zinc-blende SiGe in F-43m by SCAN -> energy difference ΔE with respect to the P3m1 phase -6.84 meV per atom
FeCo3 in P4/mmm, No. 123 by DFT-LDA -> net spin moment 1.77 μ_B/atom
fcc Ir in Fm-3m, at 4.5 GPa by vdW-DF-C09 -> D(E) averaged from about 0.2 eV below to about 0.2 eV above E_F 0.906 states/eV per atom, average electron speed at the Fermi level 8.011 10⁵ m/s, directionally averaged bare plasma frequency 10.87 eV, direction-averaged resistivity scaling figure of merit (ρ_0λ) 3.632 10⁻¹⁶ Ω m² [observed: Ir (Fm-3m): product of resistivity and mean free path = 3.8 10⁻¹⁶ Ω m² (film, 295 K, by Fuchs' model, Fuchs-Sondheimer fit of resistivity against thickness)]
wurtzite zinc(II) sulfide by DFT (PBEsol) (remark: without LO-TO splitting) -> top zone-centre optical mode 339 cm⁻¹ [observed: ZnS (F-43m): highest zone-centre phonon = 276.9 cm⁻¹ (inelastic neutron scattering at room temperature)]